Computed values

HSE06 gives rhombohedral MgHgO2 (magnesium mercury oxide) [R-3m] (+2% uniaxial strain along [1-100]) a lattice parameter a of 3.261 Å, a lattice parameter c of 18.04 Å, a mass per unit volume of 7.805 g/cc, a mean distance to the closest neighbouring atom of 2.017 Å, a smallest first-neighbour distance of magnesium of 2.122 Å and a longest Mg–neighbour distance in the first coordination sphere of 2.154 Å.
r2SCAN+D3(BJ) gives monoclinic HfTe3 (hafnium tritelluride) [P2_1/m] a lattice parameter a of 5.897 Å, a b of 3.903 Å, a lattice parameter c of 10.16 Å, a mass per unit volume of 8.047 g/cc, a mean distance to the closest neighbouring atom of 2.894 Å and an interaxial angle β in the conventional cell of 97.91 °. Experiment gives HfTe3 (P21/m) a = 5.88, b = 3.9, c = 10.063 Å (monoclinic ZrSe3-type, 295 K, powder XRD, on the paper's own axes).